Computed values

| formula | symmetry | case | functional | remark | result | observed |
|---|---|---|---|---|---|---|
| 6H-zinc sulfide | P6_3mc | - | LDA | - | length of lattice vector a 3.750 Å; c lattice constant 18.41 Å; theoretical density 4.332 g cm⁻³; mean nearest-neighbor separation 2.297 Å | a = 3.82, c = 18.72 Å (6H), density 4.099 g/cm³ (6H) |
| Al2O3 (alumina) | R3m | uniaxial strain ε = +2.4% along [0001] | HSE06@PBE | - | calculated E_g^dir 5.930 eV | unstrained Al2O3 (R-3c): band gap 9.0 eV |
| B2NP | P3m1 | - | GFN1-xTB (tight binding) | doubtful: it relaxed to a cell whose proportions differ from the given one's by over 8% | atomic volume 10.6 Å³/atom | - |
| HfTiSiGe | Pmma | - | WC | - | heat of formation -0.50 eV/atom | - |
| W3MoSe12 | P4/mmm | - | PET-MAD-S 1.6 (machine-learned potential) | - | Hill-averaged shear modulus G_H 23.92 GPa; isotropic Young's modulus in the Voigt–Reuss–Hill (VRH) scheme 65.08 GPa; c11 175.8 GPa; c12 29.50 GPa; c13 28.75 GPa; c33 174.4 GPa | - |
| B3 aluminum arsenide | - | -2% biaxial strain parallel to (001) | GW (G0W0@LDA) | - | calculated E_g^dir 2.417 eV | unstrained AlAs (zincblende, F-43m): smallest direct gap 3.03 eV (300 K, excitonic gap, high impurity content, photoluminescence) |
| GeHfO4 | F-43m | - | GGA-PBEsol | - | calculated E_g^dir 4.646 eV | - |
| CuInTe2 | R-3m | - | GGA-PBEsol | - | atomic volume 23.9 Å³/atom | CuInTe2 (I-42d): volume 29.33 Å³/atom (diffraction) |
| fluorite-type CoSi2 | Fm-3m | -1.6% biaxial strain in the (110) plane | GFN1-xTB (tight binding) | without LO-TO splitting | highest phonon wavenumber at q = 0 (without LO–TO splitting) 360 cm-1 | - |
| tetragonal PbTiO3 | P4mm | - | PW91 | - | calculated E_g^dir 2.236 eV | - |
| purple plague (AuAl2) | Fm-3m | +1.5% uniaxial strain along [001], other dimensions held | GGA-PBEsol | - | minimum optical phonon frequency ω_min at the Γ point (imaginary modes negative) 221.3 cm-1 | - |
| Br3Cl3Cs2Sn2 | P4mm | - | GGA-PBEsol | - | calculated E_g 0.71 eV | CsSnCl1.5Br1.5 (alloy, Pm-3m): band gap 2.26 eV (diffuse reflectance) |
| Hf3Zr3SiC2N3 | Cm | -0.8% biaxial strain in the (001) plane | GGA-PBEsol | - | electronic DOS in a window of about ±0.4 eV centered on the Fermi energy 0.279 states/eV per atom; strain energy per atom 2.293 meV per atom; ⟨σ_∥⟩ (tension positive) -3.362 GPa | - |
| InKTe2 | I4/mcm | at the lattice parameters of TlInTe2 | HSE06@PBE | - | calculated E_g 1.53 eV | - |
| Zr2SnPtSe8 | - | sheet, +1.6% uniaxial strain along a shortest lattice vector | LDA | - | in-plane transverse strain -0.431 % | - |
| Al2BaHfO6 | P4/mmm | - | GGA-PBE | - | hole conductivity effective mass (directional harmonic mean) 2.051 m_e; Hill-averaged shear modulus G_H 117.9 GPa; isotropic Young's modulus in the Voigt–Reuss–Hill (VRH) scheme 291.9 GPa; c11 306.3 GPa; c12 161.6 GPa | - |
| PdPtTe4 | C2/m | +1.6% biaxial (001) strain at constant perpendicular cell length | GGA-PBEsol | - | electronic DOS in a window of about ±0.2 eV centered on the Fermi energy 0.456 states/eV per atom; strain energy per atom 5.724 meV per atom; ⟨σ_∥⟩ (tension positive) 2.273 GPa | - |
| ilmenite-type LiAsO3 | R-3 | -1.6% biaxial strain in the (0001) plane | PET-OMAD-S (machine-learned potential) | - | atomic volume 9.5 Å³/atom | unstrained LiAsO3 (R-3): volume 9.48 Å³/atom (diffraction) |
| Co3Li2O8Ta | R-3m | - | PW91 | - | calculated E_g 0.95 eV | - |
| corundum-type chromia | - | +0.5% biaxial strain parallel to (0001) | GGA-PBEsol | - | strain along the (0001) plane normal -0.547 % | - |
| Ni2Si2Y | I4/mmm | - | GGA-PBEsol | - | atomic volume 14.6 Å³/atom | volume 14.97 Å³/atom (diffraction) |
| NbNiSi | F-43m | - | GGA-PBE | - | electronic DOS in a window of about ±0.2 eV centered on the Fermi energy 0.953 states/eV per atom; mean Fermi velocity ⟨v_F⟩ 3.057 10⁵ m/s; Hill-averaged shear modulus G_H 70.15 GPa; isotropic Young's modulus in the Voigt–Reuss–Hill (VRH) scheme 185.8 GPa; c11 261.8 GPa; c12 133.9 GPa | - |
| SiC (silicon carbide) | Imm2 | - | GFN1-xTB (tight binding) | doubtful: it relaxed to a cell whose proportions differ from the given one's by over 8% | atomic volume 11.4 Å³/atom | SiC (24-layer polytype, R3m): volume 10.37 Å³/atom (diffraction) |
| NaLaTi2O6 (sodium lanthanum titanate) | P4/mmm | - | r²SCAN | doubtful | m_e* 0.66 m_e | - |